First-principles data

As(O) (next to 5 Mg and 1 Zn) in Mg₄ZnO₅ (C2/m) (substituted fraction x = 1/15) was studied in HSE06@PBE, where its calculated largest eigenvalue gap in the neighborhood of the Fermi level equals 1.868 eV, its calculated E_LUMO − E_HOMO equals 1.147 eV, its total spin magnetic moment of the cell equals 1 μ_B and its highest spin magnetic moment among all atomic sites equals 0.266 μ_B.

K₃SO₂ (P3) was studied in rSCAN, where its direction-averaged hole mass m_h (harmonic mean) equals 3.174 m_e.

The (001) surface of HfTa2C3 (I4/mmm) (13.5 Å film) was studied in DFT-PBE, where its E_vac − E_F equals 3.75 eV.

In experiments on NiAl (Pm-3m), the volume is 11.96 Å³/atom (diffraction). Within r2SCAN+rVV10, NiAl (R3̄m) is found to have a cell volume per atom of 12.1 Å^3/atom.

Within DFT-PBE, a (112̄0) slab of PbMgSeTe (R3m) (6.4 Å slab) is found to have an average nearest-neighbor distance ⟨d_NN⟩ of 2.752 angstrom, a film thickness measured between the outermost atomic centers of 4.508 angstrom and a shortest interatomic contact of 2.507 angstrom.

The (11-20) surface of CdHgSeTe (P3m1) (6.8 Å film) was studied in DFT (LDA), where its ionisation energy equals 5.72 eV.

NaBaInGa₂P₄ (P4̄2m) was studied in PET-MAD-S 1.6 (machine-learned potential), where its heat of formation equals -0.28 eV/atom.

Within DFT-r2SCAN, neutral Bᵢ in fcc Rh (27-atom simulation cell) is found to have a max. displacement of host atoms of 0.123 angstrom.

SrCa₂La (P4/mmm) was studied in DFT-PBEsol, where its near-Fermi-level density of states (DOS, window half-width ≈ 0.4 eV) equals 1.490 states/eV per atom, its Hill-averaged shear modulus G_H equals 11.19 GPa, its Young's modulus E in the Hill approximation equals 28.25 GPa and its ΔH_mix relative to SrCa (Pm3̄m) and CaLa (Pm3̄m) equals 29.73 meV atom⁻¹.

Within SevenNet-l3i5 (machine-learned potential), neutral Liᵢ in cotunnite-type SrH₂ (Pnma) (supercell size: 24 atoms, chemical potential limit: H-rich) is found to have an E_f of 0.69 eV.

Experimentally, AlN (hexagonal, P63mc) has a bulk modulus of 207.9 GPa. cubic AlN (F4̄3m) was studied in AM05, where its bulk modulus equals 201 GPa.

B₂CSe (R3m) was studied in DFT-PBE, where its a-axis lattice constant equals 2.965 angstrom and its lattice constant c equals 19.86 angstrom.

ScInN₂ (R3̄m) was studied in DFT-PBE, where its low-frequency dielectric constant equals 47.5.

Within PBE+D3(BJ), In2AlGaO6 (Cm) is found to have a CBM effective mass of 0.23 m_e.

Sc₈InGaAl₂N₁₂ (P1̄) was studied in MACE-MPA-0+D3(BJ) (machine-learned potential), where its cell volume per atom equals 10.7 Å^3/atom.

Within DFT-PBE, a (1 0 0) slab of Zn₅S₂Se₂Te (I4̄m2) (4.0 Å slab) is found to have an ionisation energy of 5.19 eV.